DFT results

Ni2AgIn2 (P-3m1)
functional: PBEsol
lowest ω_opt(Γ) (< 0 if imaginary): 60.69 1/cm

Ag2Te2S (P-1), Se substituting for Te (next to 3 Ag and 1 Te), 1 in 12
functional: HSE06
substitution energy E_sub: 0.05 eV

(001)-oriented Ru6TaTi5 surface (#71), 13.0 Å thin film
functional: r²SCAN
work function: 4.55 eV

AlZn2Au4Mg (#166), Pb_Al, site fraction 1/4
functional: PBEsol
electronic density of states near the Fermi level (within about 0.4 eV): 0.263 states/eV per atom

Cu3BiS4 (I-42m)
functional: HSE06
electronic density of states near the Fermi level (within about 0.4 eV): 0.232 states/eV per atom

CoAu2Zn5 (I4/mmm), (100) surface, 7.9 Å film
functional: LDA
electronic density of states near the Fermi level (within about 0.2 eV): 0.370 states/eV per atom

SiC (carborundum) (#8), (010) slab, 7.4 Å thin film
functional: PBEsol
electronic density of states near the Fermi level (within about 0.2 eV): 0.364 states/eV per atom

SnNb2O6 (#12)
functional: PBEsol
atomic volume: 14.2 Å3/atom
observed: SnNb2O6 (C2/c): volume 12.87 Å³/atom (diffraction)

AgAuS2 (C2/m), (010) surface, 7.2 Å film
functional: PBEsol
electronic density of states near the Fermi level (within about 0.2 eV): 0.393 states/eV per atom

AsPN2F4 (#8)
functional: r2SCAN+D3(BJ)
arithmetic mean of the Voigt and Reuss shear moduli: 6.71 GPa
Hill-averaged Young's modulus: 17.72 GPa
ΔH_mix relative to PNF2 (Cmc21) and AsNF2 (Cmc21): 7.979 meV/atom
VRH Poisson's ratio: 0.320

TiNi5Si (P4/mmm), Ag substituting for Ni (12-fold site), 1 in 20
functional: PBEsol
electronic density of states near the Fermi level (within about 0.4 eV): 0.558 states/eV per atom

SnLa2O5 (#55), H_O (next to 4 La), site fraction 1/20
functional: r²SCAN
lattice parameter a: 6.534 Å
lattice parameter b: 9.743 Å
c lattice constant: 3.418 Å
avg. dopant–NN distance (4 neighbors): 2.433 Å
atomic volume change ΔΩ/Ω_0: -0.144 %

ZrRb2Cl4Br2 (#12), In_Zr, site fraction 1/4
functional: PBEsol
substitution energy E_sub: 5.37 eV

SnTa3 (#223), Bi_Ta, site fraction 1/24
functional: optB88-vdW
electronic density of states near the Fermi level (within about 0.4 eV): 0.802 states/eV per atom

MnCaSrO4 (#107), Mn_Sr^{0}, supercell size: 28 atoms
functional: r²SCAN
total magnetization of the cell: 5 μB
maximum atom-resolved spin moment: 4.247 μB

(001)-oriented SnVS4 surface (#14), 9.3 Å thin film
functional: PBEsol+SOC
computed bandgap energy: 0.00 eV